{"compound": "RbCuC2", "space_group": "P42/mmc", "system": "neutral C vacancy, 32-atom cell", "method": "r²SCAN", "remark": "doubtful", "largest atomic spin magnetic moment [Bohr magnetons]": 1.034}
{"compound": "cubic perovskite potassium vanadium trifluoride", "method": "PBEsol+U", "remark": "not the ground state", "largest atomic spin magnetic moment [Bohr magnetons]": 2.397}
{"compound": "TmBi2O4Cl", "space_group": "P4/mmm, No. 123", "method": "HSE", "largest atomic spin magnetic moment [Bohr magnetons]": 1.946}
{"compound": "V3Se2S2", "space_group": "Cm", "method": "HSE", "remark": "doubtful: the cells may be in different spin or electronic states, so their differences needn't come from the stated change", "largest atomic spin magnetic moment [Bohr magnetons]": 2.107}
{"compound": "Ba2LaRuO6", "space_group": "R-3, No. 148", "method": "TM", "remark": "not the ground state", "largest atomic spin magnetic moment [Bohr magnetons]": 1.998, "experiment": "Ba2LaRuO6 (P-1): ordered moment 1.96 μB (powder, for Ru, neutron diffraction)"}
{"compound": "Li6Ta6O17N", "space_group": "P1, No. 1", "method": "r²SCAN", "largest atomic spin magnetic moment [Bohr magnetons]": 0.662}
{"compound": "CsCuC2", "space_group": "P42/mmc, No. 131", "system": "neutral Cu vacancy defect (VCu), 32-atom cell", "method": "HSE", "remark": "doubtful: differences from other cells or methods may come from unequal k-meshes, smearings or other settings", "largest atomic spin magnetic moment [Bohr magnetons]": 0.187}
{"compound": "Cu3Nb2O8", "space_group": "P-1, No. 2", "method": "BEEF-vdW", "remark": "not the ground state", "largest atomic spin magnetic moment [Bohr magnetons]": 0.591, "experiment": "ordered moment 0.69 μB (triclinic, polar helicoidal magnetic phase, powder, for Cu, 1.6 K)"}
{"compound": "MgCd2S3", "system": "(10-10)-oriented slab, about 10 Å thick ({211} on the underlying cubic axes), with Mn for the outermost Cd", "method": "HSE", "largest atomic spin magnetic moment [Bohr magnetons]": 4.400}
{"compound": "inverse spinel nickel ferrite", "space_group": "Imma, No. 74", "method": "r²SCAN", "largest atomic spin magnetic moment [Bohr magnetons]": 4.103, "experiment": "NiFe2O4 (Fd-3m): ordered moment 4.73 μB (for Fe, octahedral site, neutron diffraction)"}
{"compound": "Cs2VCl4Br2(100) surface", "space_group": "I4/mmm, No. 139", "system": "11.0 Å film", "method": "r²SCAN", "largest atomic spin magnetic moment [Bohr magnetons]": 1.010}
{"compound": "NpI3", "space_group": "Cmcm", "method": "rVV10+SOC", "largest atomic spin magnetic moment [Bohr magnetons]": 3.712}
{"compound": "Cu10In5B5Se19Br", "space_group": "P1, No. 1", "method": "r2SCAN+rVV10", "largest atomic spin magnetic moment [Bohr magnetons]": 0.309}
{"compound": "Cu2NiSnO4", "space_group": "P2/m, No. 10", "method": "DFT-LDA", "largest atomic spin magnetic moment [Bohr magnetons]": 0.000}
{"compound": "Sc2FeS4", "space_group": "I41/amd, No. 141", "method": "r²SCAN", "largest atomic spin magnetic moment [Bohr magnetons]": 3.443}
{"compound": "SrRuPb2O6", "space_group": "P21/c", "system": "(001) surface, 4.1 Å film", "method": "GGA-PBEsol", "largest atomic spin magnetic moment [Bohr magnetons]": 0.000}